FeSb2 [Pnnm], -1.5% biaxial strain in the (010) plane; PBEsol; volume: 18.8 Å^3/atom [measured: unstrained FeSb2 (Pnnm): volume = 20.32 Å³/atom (diffraction)]